Calculated properties

compound  space group  case  experimental value  theory  remark  result
scheelite-type YVO4  I4_1/a, tetragonal  -  a = 5.04, c = 11.24 Å (powder, X-ray diffraction)  HSE06 hybrid DFT  -  lattice constant a 5.015 Å; lattice constant c 11.21 Å
Bi3 In1 O6  R-3, rhombohedral  -  -  r2SCAN+D3(BJ)-ATM  -  calculated widest gap near the Fermi level 2.723 eV; calculated gap between filled and empty levels 2.723 eV
Ba3 Hg10 In1  C2/m, monoclinic  Sn at the Hg position (SnHg) (10-fold site), 1/20 substitution  -  r2SCAN meta-GGA  -  density of states within about 0.4 eV of the Fermi level 0.462 states/eV per atom
Ge1 O4 Si1  I-4, tetragonal  Sn at the Ge position (SnGe), 1/5 substitution  -  SevenNet-0 (machine-learned potential)  -  substitution energy 0.92 eV
Mo4 V1(100) surface  C2/m, monoclinic  d_slab = 6.3 Å  -  MS-PBEl  doubtful: it includes the strain energy of another functional's geometry  surface energy 3.16 J/m²
2H-WS2  -  Cd at the W position (CdW), 1/8 substitution  -  DFT-LDA  doubtful  net spin moment of the cell 0.165 μB; largest spin moment on one atom 0.017 μB
Se4 Sn1 Zr1  Cmc2_1, orthorhombic  two-dimensional structure, thickness 1 layer  -  MS-PBEl  -  ionization potential 4.97 eV
rock-salt NpN(001) surface  -  d_slab = 19.2 Å  -  PET-OMat-S (machine-learned potential)  -  surface energy 1.14 J/m²
C54 RuAl2(010) surface  -  d_slab = 10.0 Å  -  DFT-LDA  doubtful: it includes the strain energy of another functional's geometry  surface energy 2.68 J/m²
O1 Sc3 Sn1  P4/mbm, tetragonal  -  -  SevenNet-l3i5 (machine-learned potential)  doubtful  lowest optical phonon at the zone centre (negative if imaginary) 128.0 cm⁻¹
Ca2 Ge2 Pt1  C2/m, monoclinic  neutral Pt vacancy (VPt), 30-atom cell, μ_i = μ_i(pure element)  -  optB88-vdW  doubtful: it includes the strain energy of another functional's geometry  defect formation energy 2.30 eV
Co2 Pt1  I4/mmm, tetragonal  -  -  HISS  -  net moment 1.43 μB per atom
Ge1 Ir1(100) surface  Pnma, orthorhombic  d_slab = 11.1 Å  -  PET-OMat-S (machine-learned potential)  -  surface energy 1.91 J/m²
N2 Sc1 Y1  R3m, rhombohedral  neutral N self-interstitial (N_i), 48-atom cell, μ_i = μ_i(pure element)  -  mBEEF  doubtful: it includes the strain energy of another functional's geometry  defect formation energy 2.96 eV
N1 Ta3 Zn2  P4_132, cubic  -  -  DFT (PBEsol)  without LO-TO splitting  top optical phonon 654 cm⁻¹
Al5 As1 P1 Sb3  Imm2, orthorhombic  -  -  DFT (PBEsol)  -  hole mass (harmonic mean over directions) 0.216 m_e; shear modulus (Hill average) 32.77 GPa; Young's modulus (Hill average) 83.65 GPa; Poisson's ratio (Hill average) 0.276; Vickers hardness (empirical estimate) 4.949 GPa